Simulation summary

r²SCAN predicts that the (010) surface plane of tetragonal PdIn₂ (space group I4/mmm, #139) (7.3 Å thick) has a vacuum work function of 4.43 eV.

LDA gives a freestanding sheet of hexagonal NbSe₂ (space group P6₃/mmc, #194) (1-layer) a vacuum work function of 5.80 eV. Experimentally, NbSe2 (P63/mmc) has a work function of 5.9 eV.

PBEsol predicts that the (010) surface of NiSn (space group Pnma) (9.5 Å film) has a vacuum work function of 4.60 eV.

PBE predicts that a thin film exposing the (001) face of In (~12 Å thick, outermost In replaced by Fe) has a vacuum work function of 3.72 eV.

r²SCAN predicts that the (101̄0) surface plane of hexagonal HfN (space group P6₃/mmc, #194) (8.1 Å thick) has a vacuum work function of 3.95 eV. In the lab, HfN (Fm-3m) shows a work function of 3.7 eV.

PBE gives the (100) surface plane of orthorhombic HfPtSi₂ (space group Pmn2₁, #31) (8.2 Å thick) a vacuum work function of 4.26 eV.

PBE gives the (11-20) surface of BaZrO2 (space group R3m) (7.5 Å film) a vacuum work function of 2.26 eV.

PBE gives the (110) surface plane of tetragonal TaRe₂ (space group I4/mmm, #139) (6.7 Å thick) a vacuum work function of 4.79 eV.